Computed values

[PET-MAD-S 1.6 (machine-learned potential)] cubic TiSrO3, ε_[110] = -1%, uniaxial: volume per atom = 12 Å^3/atom; vs experimental value: unstrained TiSrO3 (Pm-3m): volume = 11.91 Å³/atom (diffraction)
[PET-MAD-S 1.6 (machine-learned potential)] Si8CGe7 (Amm2), +2% uniaxial strain along [100]: volume per atom = 20 Å^3/atom
[rVV10] AlCu2Ni (F-43m, cubic): volume per atom = 12 Å^3/atom
[GGA-PBE] SnSi5C2Ge4 (Cm, monoclinic), ε_[100] = +0.8%, uniaxial: volume per atom = 19 Å^3/atom
[LAK] α-CsCl (Pm-3m, cubic), (001) biaxial strain, ε = +1.5%: volume per atom = 36 Å^3/atom; vs experimental value: unstrained CsCl (Pm-3m): volume = 34.84 Å³/atom (diffraction)
[GGA-PBEsol] SnPbPF (Amm2, orthorhombic), at a pressure of 1 GPa: volume per atom = 22 Å^3/atom
[WC] 2H-GaCuO2 (P63/mmc, hexagonal), (0001) biaxial strain, ε = -1%: volume per atom = 11 Å^3/atom; vs experimental value: unstrained GaCuO2 (R-3m): volume = 11.32 Å³/atom (diffraction)
[PET-OMAD-S (machine-learned potential)] CuAl (P4/mmm, tetragonal), (110) biaxial strain, ε = -1% (remark: doubtful: it relaxed to a cell whose proportions differ from the given one's by over 8%): volume per atom = 13 Å^3/atom; vs experimental value: unstrained CuAl (C2/m): volume = 14.03 Å³/atom (diffraction)
[revTPSS] SbI3 (P63, hexagonal): volume per atom = 46 Å^3/atom; vs experimental value: SbI3 (R-3): volume = 42.20 Å³/atom (diffraction)
[PET-OMAD-S (machine-learned potential)] hexagonal-diamond Ge: volume per atom = 23 Å^3/atom; vs experimental value: Ge (Fd-3m): volume = 22.64 Å³/atom (298 K, diffraction)
[r2SCAN+rVV10] ZnFeC2O6 (R-3): volume per atom = 9 Å^3/atom
[rev-vdW-DF2] rocksalt PbS: volume per atom = 27 Å^3/atom; vs experimental value: volume = 25.98 Å³/atom (200 K, diffraction)
[SevenNet-l3i5 (machine-learned potential)] Sn3GeSi2 (P3m1), +1% biaxial strain in the (10-10) plane: volume per atom = 29 Å^3/atom
[GGA-PBEsol] SiGe5N8 (Pm, monoclinic), (001) biaxial strain, ε = -0.8%: volume per atom = 12 Å^3/atom
[MACE-MPA-0 (machine-learned potential)] WMo4 (Fmmm), +1% biaxial strain in the (001) plane: volume per atom = 16 Å^3/atom
[GGA-PBEsol] Ti3Co3Ge2Si (P-62m), +1% biaxial strain in the (0001) plane: volume per atom = 13 Å^3/atom
[GGA-PBE] Na (P63/mmc, hexagonal): volume per atom = 37 Å^3/atom; vs experimental value: volume = 37.81 Å³/atom (5 K, diffraction)
[GGA-PBEsol] TiZr (Pm-3m, cubic), at a pressure of 15 GPa: volume per atom = 17 Å^3/atom
[GGA-PBE] Fe3TlSe3 (P63/m), no spin: volume per atom = 20 Å^3/atom
[PET-MAD-S 1.6 (machine-learned potential)] BiSb3Se2Te4 (Imm2, orthorhombic), at a pressure of 1 GPa: volume per atom = 30 Å^3/atom
[r2SCAN+rVV10] Si4GeSn3 (Cm, monoclinic): volume per atom = 25 Å^3/atom
[GGA-PBE] SiGa (Fm-3m, cubic): volume per atom = 18 Å^3/atom
[GFN1-xTB (tight binding)] SnTi2WS8 (C2/m, monoclinic), ε_[001] = -1%, uniaxial: volume per atom = 18 Å^3/atom
[PBEsol+SOC] SnGe (I-4m2, tetragonal): volume per atom = 23 Å^3/atom
[GGA-PBEsol] Co8NbTa2Ti (R3m, rhombohedral): volume per atom = 12 Å^3/atom
[MACE-MPA-0 (machine-learned potential)] Ni8FeMn7 (Fmmm, orthorhombic) (remark: doubtful: it relaxed to a cell whose proportions differ from the given one's by over 8%): volume per atom = 13 Å^3/atom
[GGA-PBE] Al2ScTaO7 (Cmmm): volume per atom = 11 Å^3/atom
[PBE+D3(BJ)] In2TeSe (R3m, rhombohedral): volume per atom = 32 Å^3/atom
[GGA-PBE] α-quartz SiO2 (P3121): volume per atom = 13 Å^3/atom; vs experimental value: volume = 12.55 Å³/atom (diffraction)
[PET-OMat-S (machine-learned potential)] FeNi3 (R-3m, rhombohedral), (0001) biaxial strain, ε = +1.5%: volume per atom = 11 Å^3/atom; vs experimental value: unstrained FeNi3 (Pm-3m): volume = 11.14 Å³/atom (diffraction)
[PET-OMat-S (machine-learned potential)] CdLi2SiS4 (I-4, tetragonal), ε_[001] = -2%, uniaxial: volume per atom = 21 Å^3/atom
[vdW-DF-C09] MoWSe4 (P-6m2, hexagonal): volume per atom = 20 Å^3/atom